First-principles data

When Rb2BaSrSb2 (P-4m2, #115) is calculated with DFT-r2SCAN, the lowest optical phonon at the zone centre (negative if imaginary) is 49.62 cm⁻¹, the mean electronic relative permittivity is 5.496 and the long-wavelength refractive index (mean over directions) is 2.344.
We ran PBE0 on HfPtSi (F-43m) (remark: doubtful: it includes the strain energy of another functional's geometry) and found that its energy relative to the Pnma structure is 68.54 meV/atom.
When HfV2O7 (hafnium vanadate) (Pa-3, #205) is calculated with DFT-PBEsol, the volume is 17.5 Å³ per atom. Experiment gives HfV2O7 (Pa-3) a volume of 16.77 Å³/atom (diffraction).
When ZrNi3B (Pm-3m, #221) is calculated with GAM, the bulk modulus is 189 GPa.
We ran DFT-r2SCAN on Ba2SrGa2AsP3 (Cm, #8) (remark: doubtful: the gap is so narrow that the bands may be inverted) and found that its hole mass (harmonic mean over directions) is 0.289 m_e.
We ran DFT (LDA) on α-ThSi2-type LaGe2 (I41/amd) (+0.5% uniaxial strain along [001]) and found that its density of states within about 0.2 eV of the Fermi level is 0.395 states/eV per atom.
When P2S (P21/m) is calculated with BEEF-vdW, the hole mass (harmonic mean over directions) is 0.391 m_e.
We ran DFT-r2SCAN on VMo2 (I4/mmm, #139) and found that its volume is 14.8 Å³ per atom.
We ran DFT-r2SCAN on LuNi4Ga (F-43m, #216) and found that its volume is 13.1 Å³ per atom.
When ordered AgTe0.25S1.75 (P1, #1) is calculated with DFT-r2SCAN, the static dielectric constant is 11.8.
We ran r2SCAN+SOC on Al3GaN2AsP (Cm, #8) and found that its density of states within about 0.4 eV of the Fermi level is 0.129 states/eV per atom.
When ZrTi2Co6Ge3 (Immm, #71) is calculated with DFT-PBEsol, the net magnetic moment is 0.49 μB per atom.
When titanium(IV) oxide-II (Pbcn, #60) (-1.5% equibiaxial strain in (001)) is calculated with DFT-r2SCAN, the volume is 10.0 Å³ per atom. Measurements on unstrained TiO2 (P42/mnm) find a volume of 10.39 Å³/atom (300 K, diffraction).
We ran DFT-HSE06 on MoTa2NbC4 (Pmmm, #47) and found that its computed band gap is 0.00 eV.
We ran DFT-PBEsol on Cs2RbAsF6 (Fm-3m, #225) and found that its lowest optical phonon at the zone centre (negative if imaginary) is -50.85 cm⁻¹.
We ran DFT-PBEsol on BaPdLiGa (R3m, #160) (using the BaPdCuGa cell parameters) and found that its lowest optical phonon at the zone centre (negative if imaginary) is 47.44 cm⁻¹.
When AuRhTe2 (R-3m, #166) is calculated with MACE-MPA-0 (machine-learned potential), the formation energy is -0.29 eV per atom.
We ran DFT-PBEsol on TaVSi2P2 (P4mm, #99) (using the TaVSi2As2 cell parameters) and found that its density of states within about 0.2 eV of the Fermi level is 0.300 states/eV per atom.
When Ca2ZnNSb (P4/mmm) is calculated with PET-MAD-S 1.6 (machine-learned potential), the volume is 20.0 Å³ per atom.
We ran PBE0 on B4P3Sb (Amm2) (-0.75% uniaxial strain along [100]) and found that its computed band gap is 1.71 eV.
When ZrNbSe4 (I-4m2, #119) (-1.5% [001] uniaxial strain) is calculated with DFT-r2SCAN, the density of states within about 0.2 eV of the Fermi level is 0.459 states/eV per atom, the Drude plasma energy (mean over directions) is 2.624 eV, the Drude plasma energy (in the basal plane) is 2.955 eV, the resistivity times mean free path, ρλ (mean over directions) is 27.91 10⁻¹⁶ Ω m², the resistivity times mean free path, ρλ (in the basal plane) is 22.37 10⁻¹⁶ Ω m² and the resistivity times mean free path, ρλ (along c) is 55.27 10⁻¹⁶ Ω m².
We ran HISS+SOC on Hf2ZnGa5 (Cmmm, #65) and found that its volume is 16.8 Å³ per atom.
When ordered In0.8Al0.2Sb (I-4, #82) is calculated with PET-MAD-S 1.6 (machine-learned potential) (remark: without LO-TO splitting), the highest zone-center phonon frequency is 292 cm⁻¹.
We ran PET-OMAD-S (machine-learned potential) on Hg6SSe2Te3 (P3m1) and found that its formation energy is -0.14 eV per atom.